Calculated properties

MACE-MPA-0+D3(BJ) (machine-learned potential) run on CdMnS2 in Cm finished: formation energy = -0.7 eV per atom
PET-OMat-S (machine-learned potential) run on Zr5NbC2As2 in Amm2 finished: shear modulus (Hill average) = 80.77 GPa, Young's modulus (Hill average) = 205.5 GPa, Poisson's ratio (Hill average) = 0.272, longitudinal speed of sound in a polycrystal = 6.036 km/s, transverse speed of sound in a polycrystal = 3.378 km/s, elastic Debye temperature = 435.7 K
PBEsol run on Zn6SSe2Te3 in Pmm2 finished: bulk modulus = 58 GPa
PBEsol run on Ag3TlTiS4 (silver thallium titanium sulfide) in P-43m (remark: without LO-TO splitting) finished: highest zone-center phonon frequency = 395 cm⁻¹
HSEsol run on Se in P2_1 (remark: doubtful) finished: hole mass (harmonic mean over directions) = 0.529 m_e [observed: Se (trigonal, P3121): hole mass = 1.4 m_e (density-of-states)]
rVV10 run on C10H4N2S2 in P-1, -0.5% biaxial strain in the (010) plane finished: hole mass (harmonic mean over directions) = 1.752 m_e, energy relative to the unstrained cell = 0.042 meV/atom, mean in-plane stress, positive in tension = -0.110 GPa
HSE06 run on BeCu2GeS4 in Ama2 finished: median energy of the optical transitions = 6.968 eV, energy relative to the I-4 order = 38.34 meV/atom
PBEsol run on Ti4O5 (titanium oxide) in I4/m, +2% biaxial strain in the (100) plane, other dimensions held finished: density of states within about 0.2 eV of the Fermi level = 0.454 states/eV per atom, energy relative to the unstrained cell = 13.15 meV/atom, mean in-plane stress, positive in tension = 10.14 GPa
PBEsol+DMFT run on HfZr2VN4 (hafnium zirconium vanadium nitride) in Cm, +1.5% uniaxial strain along [100], other dimensions held finished: largest lasting moment of a d shell in the paramagnet = 2.076 μB, largest instantaneous moment of a d shell = 2.503 μB
r2SCAN+D3(BJ) run on C6F4Cl2 in P2_1/c finished: mean distance from the Cl site to its first shell of neighbours = 1.706 Å
HSE06 run on Zr2TiCrS8 (zirconium titanium chromium sulfide) in P-3m1, on the lattice of Zr2TiTaS8 finished: density of states within about 0.4 eV of the Fermi level = 0.123 states/eV per atom, spin polarisation near the Fermi level = 54.72 %, largest spin moment on one atom = 3.060 μB
PBEsol run on β-HgS in F-43m finished: formation energy = -0.3 eV per atom [observed: formation enthalpy = -46.7 kJ/mol (298.15 K, critically selected value)]